With PET-OMat-S+D3(BJ) (machine-learned potential), we obtain for CdHgTe2 (P3m1) (-1% biaxial strain in the (0001) plane) a lowest optical phonon at the zone centre (negative if imaginary) of 19.56 cm⁻¹.
Calculations on tetragonal ordered Cd0.5Hg0.5Se (P-4m2) with SevenNet-l3i5+D3(BJ) (machine-learned potential) yield a lowest optical phonon at the zone centre (negative if imaginary) of 23.38 cm⁻¹.
Calculations on orthorhombic Y2O3 (Pbcn) with HSE06@PBE yield a calculated smallest direct gap of 6.205 eV. Measurements on Y2O3 (cubic bixbyite, Ia-3) find an optical gap of 5.71 eV (powder, diffuse reflectance).
Calculations on tetragonal ordered In0.5Sc0.5N (P-4m2) (at the lattice parameters of GaScN2) with GW (G0W0 from PBE) yield a calculated band gap of 2.51 eV.
Calculations on LaAlO3 (Imma) with MACE-MPA-0 (machine-learned potential) yield a volume of 11.2 Å³/atom. In experiments on LaAlO3 (Pm-3m), the volume is 11.08 Å³/atom (diffraction).
With GGA-PBE, we obtain for monoclinic ordered Sn0.25Ge0.75Se0.25Te0.75 (Cm) (ε_biax = +2% in the (001) plane) a mean electron mass of 0.20 m_e.
With PBE+D3, we obtain for Cu a volume of 11.3 Å³/atom. In experiments on it, the volume is 11.50 Å³/atom (diffraction).
Calculations on orthorhombic ordered In0.5Ga0.5Te (I222) ([100] axis strained uniaxially by +2%) with GGA-PBE yield a longest distance from Ga to its first shell of neighbours of 3.647 Å and a mean transverse strain of -0.505 %.
With SevenNet-0 (machine-learned potential), we obtain for tetragonal RuVSi4 (P4/mmm) a shear modulus (Hill average) of 51.80 GPa, a Young's modulus (Hill average) of 138.7 GPa, an elastic constant C11 of 183.7 GPa, an elastic constant C12 of 156.0 GPa, an elastic constant C13 of 95.08 GPa and an elastic constant C33 of 232.2 GPa.
With GFN1-xTB (tight binding), we obtain for Co2NiSi6 (Immm) (+1% uniaxial strain along [001]) a volume of 14.0 Å³/atom.
With r²SCAN, we obtain for monoclinic Sc3In3AlN7 (Cm) a hole mass (harmonic mean over directions) of 0.750 m_e.
With GGA-PBEsol, we obtain for orthorhombic Ti2NbMoAl12 (Pmmm) (ε_biax = -1% in the (100) plane) a longest distance from Ti to its first shell of neighbours of 2.840 Å and a strain normal to the (100) plane of 0.646 %.
Calculations on a sheet of Sc2Pb2S5 with HSE yield a calculated smallest direct gap of 2.101 eV.
With GGA-PBE, we obtain for rhombohedral PtNi2TeO6 (R3) ([11-20] axis strained uniaxially by -2.4%) a volume of 11.5 Å³/atom.
Calculations on trigonal Fe8PtNi3 (P-3m1) ([0001] axis strained uniaxially by -1.5%) with MACE-MPA-0 (machine-learned potential) yield a volume of 12.2 Å³/atom.
Calculations on Pb2HfSnO6 (P4/mmm) with SevenNet-0 (machine-learned potential) yield a volume of 14.2 Å³/atom.